DFT results

[DFT-r2SCAN] Ti2Ni-type CoHf2 (311) surface, no spin: surface energy γ = 2.12 J m⁻²
[r2SCAN+DMFT at 600 K] Ti2Zr2N3 in No. 166, double counting: following, bands: r2scan, kelvin: 600: magnetic-ion character at the poorer band edge in DMFT, set to 0 if gapless or if a wide band determines the gap = 0.00 %
[DFT-r2SCAN] GeSeS in No. 14: enthalpy of formation = -0.35 eV per atom
[HSEsol] FeCuO3 in No. 148: magnetic moment per atom = 0.60 Bohr magnetons per atom
[DFT-r2SCAN] Co2ErB2 in No. 139: D_calc = 8.95 g/cm3, E_hull (compound itself excluded from the hull) = -37 meV per atom, electronic DOS g(E_F) = 0.30 per eV per atom
[the RPA on a reaction (on r2SCAN's orbitals)] Sr2FeH6 in Fm-3m: average H2 desorption energy for complete release (RPA) = 1.61 eV per molecule
[DFT-HSE06] LiMgN in F-43m: calculated smallest direct gap = 3.65 eV [lab value: LiMgN (alloy, Fm-3m): band gap 3.3 eV]
[DFT-r2SCAN] TaTiC2 in No. 123: bulk modulus K = 305 GPa
[rev-vdW-DF2] AsTe2 in P-3m1: calculated VBM–CBM gap = 0.13 eV
[diffusion Monte Carlo on cohesion (with LDA's fixed nodes, against r2SCAN)] neighborite (sodium magnesium fluoride): change in cohesive energy on going from DFT to diffusion QMC = -0.02 eV per atom
[DFT-PBEsol] AlTa6Sb (321) surface in No. 200: surface energy γ = 2.31 J m⁻²
[G0W0 for the filled bands (from r2SCAN, with r2SCAN's spin-orbit coupling)] Hg3K2F8 in No. 12: calculated G₀W₀ gap = 5.20 eV, calculated E_g − W(upper VB) in G0W0 = 4.29 eV, width of the uppermost valence-band manifold from G0W0 = 0.91 eV, calculated E_g − (E_VBM − E_outer-core) in G0W0 = -6.89 eV, depth of the outermost core band below the VBM (G0W0) = 12.10 eV, width of the forbidden region directly above the outer core band = 6.23 eV
[the RPA on formation and cohesion (on r2SCAN's orbitals)] Ca2BaP2 in No. 164: RPA formation energy = -1.30 eV per atom, cohesive energy in the random-phase approximation = 3.62 eV per atom
[DFT-r2SCAN] Cu3Ga in P63/mmc: magnetic moment per atom = 0.00 Bohr magnetons per atom
[DFT-r2SCAN] Zr2ZnAs in P21/m, (11-2) surface: E_vac − E_F = 4.00 eV
[r2SCAN+rVV10] indium oxyhydroxide (InO(OH)) in No. 31: D_calc = 6.18 g/cm3, E_hull (compound itself excluded from the hull) = -10 meV per atom, cohesive energy = 4.30 eV per atom [lab value: density 6.25 g/cm³ (X-ray density)]